We ran GGA-PBE on Li2PdCd (Fm-3m) (on the lattice of Li2PdAg) and found that its N(E) within ~0.2 eV of E_F is 0.323 states/eV per atom. We ran r²SCAN on HfZrNbN3 (Imm2) (-0.8% biaxial strain in the (001) plane) and found that its N(E) within ~0.2 eV of E_F is 0.302 states/eV per atom. We ran PW91 on fcc Ni and found that its N(E) within ~0.2 eV of E_F is 1.686 states/eV per atom, its average v_F is 2.801 10⁵ m/s, its spin polarization near the Fermi level is -79.35 % and its maximum atom-resolved spin moment is 0.659 μB. In experiments on Ni (Fm-3m), the ordered moment is 0.6 μB (fcc, for Ni, 0 K, neutron diffraction). When TaNbN (P3m1) (+1% uniaxial strain along [0001]) is calculated with GGA-PBEsol, the N(E) within ~0.2 eV of E_F is 0.386 states/eV per atom, the average v_F is 6.372 10⁵ m/s, the energy difference ΔE with respect to the unstrained lattice is 1.175 meV/atom and the uniaxial stress σ (positive in tension) is 3.138 GPa. When HfSnSe4 (P-4m2) is calculated with GGA-PBE, the N(E) within ~0.2 eV of E_F is 0.190 states/eV per atom. We ran WC on ordered Hf0.5Ti0.5N (Pmmn) (-1.5% biaxial strain in the (001) plane) and found that its N(E) within ~0.2 eV of E_F is 0.358 states/eV per atom. When ordered K0.5Na0.5TaS3 (P4/mmm) is calculated with r²SCAN (remark: doubtful), the N(E) within ~0.2 eV of E_F is 0.261 states/eV per atom. When NiO (P63mc) (on the lattice of ZnO) is calculated with GGA-PBE, the N(E) within ~0.2 eV of E_F is 0.828 states/eV per atom, the average v_F is 1.938 10⁵ m/s, the spin polarization near the Fermi level is -97.16 % and the maximum atom-resolved spin moment is 1.562 μB. Experiment gives unstrained NiO (Fm-3m) an ordered moment of 2.2 μB (for Ni, 300 K, magnetic X-ray scattering). We ran GGA-PBEsol on Nb2V2CN3 (Cmmm) and found that its N(E) within ~0.2 eV of E_F is 0.571 states/eV per atom. When ordered Ta0.8Nb0.2C (I4/mmm) is calculated with GGA-PBE, the N(E) within ~0.2 eV of E_F is 0.325 states/eV per atom. When CsCl-type LiHg (+1.5% uniaxial strain along [110]) is calculated with GGA-PBE, the N(E) within ~0.2 eV of E_F is 0.304 states/eV per atom, the average v_F is 12.08 10⁵ m/s, the energy difference ΔE with respect to the unstrained lattice is 0.628 meV/atom and the uniaxial stress σ (positive in tension) is 0.782 GPa. When Nb3CP2 (R32) is calculated with BLYP, the N(E) within ~0.2 eV of E_F is 0.734 states/eV per atom.